cubic CaTiO₃ by HSEsol => cell parameter a 3.815 Å; vs experiment: a = 3.897 Å (cubic perovskite, high-temperature phase, above 1634 K)
Ta₄AlC₃ MAX phase by HSE06 => cell parameter a 3.081 Å, lattice parameter c 24.566 Å; vs experiment: a = 3.11, c = 24.1 Å (α, 413 MAX phase)
orthorhombic perovskite BaZrS₃ by revPBE+D3 => theoretical bandgap energy 1.04 eV; vs experiment: band gap = 1.88 eV (powder, diffuse reflectance)
face-centered tetragonal In by optB88-vdW => V/N 27.6 A^3/atom; vs experiment: volume = 26.14 Å³/atom (diffraction)
Al2SiO4(OH)2 [Pnma] by HSEsol => theoretical direct band gap 7.56 eV
CsCl-type ScIr by MS2 => magnetic moment per atom 0.00 μB/atom
ErPO4 [I41/amd] by B3LYP => V/N 11.9 A^3/atom; vs experiment: volume = 11.73 Å³/atom (diffraction)
monoclinic WO₃ [P2₁/c, #14] by r2SCAN+D3 (remark: D3 may have made this false) => V/N 13.1 A^3/atom; vs experiment: volume = 13.22 Å³/atom (diffraction)
rock-salt InTe by vdW-DF2 (remark: without LO-TO splitting) => maximum zone-center phonon frequency (no LO-TO splitting) 53 cm-1
NaCl-type SnTe by optB88-vdW => V/N 33.0 A^3/atom; vs experiment: volume = 31.11 Å³/atom (diffraction)
LiAlSi2O6 [C2/c] by optB86b-vdW => V/N 9.9 A^3/atom; vs experiment: volume = 9.73 Å³/atom (297 K, diffraction)
hexagonal Tl [P6₃/mmc, #194] by r²SCAN => cell parameter a 3.540 Å, lattice parameter c 5.548 Å; vs experiment: a = 3.46, c = 5.52 Å (hcp, 298 K)
scheelite-type PbWO4 [I41/a], on the r2SCAN structure by HISS => theoretical bandgap energy 4.95 eV; vs experiment: band gap = 4.7 eV (thermoluminescence and photocurrent)
AgBiP2Se6 [R-3] by r2SCAN+D3 => formation energy per atom -0.24 eV atom⁻¹
cubic NaClO₃ by PBE+D3 (remark: of the electrons alone, at long wavelengths) => refractive index n 1.55, birefringence 0.000; vs experiment: refractive index = 1.5216 (cubic, single crystal, at 486 nm)
orthorhombic CeRhAs [Pnma, #62] by optB88-vdW => isotropic modulus of rigidity 30.3 GPa, isotropic modulus of elasticity E 83.0 GPa, effective isotropic Poisson ratio 0.369, elastic modulus C11 110 GPa, elastic modulus C12 61.0 GPa, elastic modulus C13 79.5 GPa
Ag7AsS6 [P213] by r2SCAN+D4 => V/N 20.3 A^3/atom; vs experiment: volume = 20.52 Å³/atom (diffraction)
AlSb by RPBE (remark: without LO-TO splitting) => maximum zone-center phonon frequency (no LO-TO splitting) 299 cm-1; vs experiment: highest zone-centre phonon = 319 cm⁻¹ (infrared reststrahlen reflectivity)
cubic HgTe [F4̄3m, #216] by PBEsol => ωTO(Γ) 109 cm-1; vs experiment: zone-centre TO phonon = 118 cm⁻¹ (300 K)
orthorhombic K₃SbS₄ by PBEsol => ω_max(Γ) with LO-TO splitting 378 cm-1
defect chalcopyrite HgGa2Se4 [I-4] by HSEsol => formation energy per atom -0.62 eV atom⁻¹
orthorhombic GeS2 [Fdd2] by r2SCAN+D4 => cell parameter a 11.759 Å, unit-cell edge length b 22.551 Å, lattice parameter c 6.937 Å; vs experiment: a = 11.66, b = 22.34, c = 6.86 Å (diffraction, on the paper's own axes)
hexagonal YGa₂ [P6/mmm, #191] by r²SCAN => cell parameter a 4.176 Å, lattice parameter c 4.135 Å; vs experiment: a = 4.217, c = 4.111 Å (diffraction)
Ti4Ni2O [Fd-3m] by revPBE+D3 => V/N 12.3 A^3/atom; vs experiment: volume = 12.98 Å³/atom (diffraction)